1. Ag2CuTaTe4 in P-42m, at 3 GPa: SevenNet-l3i5 (machine-learned potential) mean atomic volume 28.4 Å³/atom
2. Ruddlesden-Popper Sr3Fe2O6 in I4/mmm: PET-OMat-S (machine-learned potential) (remark: not the ground state) mean atomic volume 14.4 Å³/atom
3. indium aluminum phosphide (InAl$_{5}$P$_{6}$) in No. 156: DFT-PBEsol mean atomic volume 21.2 Å³/atom
4. HgMg$_{6}$Se$_{3}$Te$_{4}$ in No. 160: PET-MAD-S 1.6 (machine-learned potential) mean atomic volume 30.8 Å³/atom
5. K2SnSe3 in P-1, -1.5% biaxial strain in the (001) plane: PET-OMAD-S (machine-learned potential) mean atomic volume 32.2 Å³/atom
6. intermetallic HfCrPt$_{4}$ in No. 47: PET-OMat-S (machine-learned potential) (remark: not the ground state) mean atomic volume 16.0 Å³/atom
7. GePdNi$_{2}$Si$_{2}$ in No. 99: rMS-RPBEl mean atomic volume 13.4 Å³/atom
8. ruthenium dioxide in No. 136, (001)-plane biaxial strain: -0.75%: r²SCAN+SOC mean atomic volume 10.3 Å³/atom; vs experiment: unstrained RuO2 (P42/mnm): volume 10.46 Å³/atom (diffraction)